Calculated properties

Experimentally, unstrained SrBiO2I (Cmcm) has a volume of 22.80 Å³/atom (diffraction). SrBiO2I (space group Cmcm) (+0.5% biaxial strain in the (010) plane) was studied in SevenNet-0 (machine-learned potential), where its average volume per atom equals 24.3 Å³/atom.

Within MACE-MPA-0 (machine-learned potential), tetragonal TiNb3Ir8 (space group P-4m2) is found to have an E_form of -0.29 eV atom⁻¹.

orthorhombic AuNi2Sn (space group Amm2) was studied in MACE-MPA-0 (machine-learned potential), where its bulk modulus equals 128 GPa.

trigonal BaHg2CTe (space group P3m1) was studied in DFT (PBE) (remark: without LO-TO splitting), where its highest optical phonon frequency at Γ equals 390 cm⁻¹.

tetragonal ordered WGe0.5Si1.5 (space group I41md) was studied in DFT (r2SCAN), where its length of lattice vector a equals 4.587 angstrom, its lattice constant c equals 15.78 angstrom, its density equals 10.49 g/cm3, its ⟨dNN⟩ equals 2.600 angstrom, its shortest bond length from Si to its first coordination sphere equals 2.568 angstrom and its longest Si–neighbour distance in the first coordination sphere equals 2.675 angstrom.

Within LDA (VWN), rhombohedral strontium subnitride (space group R-3m) is found to have a DOS within ~0.2 eV of EF of 0.331 states/eV per atom and a mean magnitude of the group velocity on the Fermi surface of 4.561 10⁵ m/s.

Measurements on unstrained HfS0.5Se1.5 (alloy, P-3m1) find a band gap of 1.35 eV (300 K, optical absorption edge). Within rev-vdW-DF2, trigonal ordered HfS0.5Se1.5 (space group P3m1) (biaxially strained by +2% in the (0001) plane) is found to have a calculated lowest direct band-gap energy E_dir of 1.328 eV.

Au2AgCu (space group Fm-3m) (on the lattice of Pt2AgCu) was studied in DFT (PBEsol), where its DOS within ~0.2 eV of EF equals 0.263 states/eV per atom and its mean magnitude of the group velocity on the Fermi surface equals 13.05 10⁵ m/s.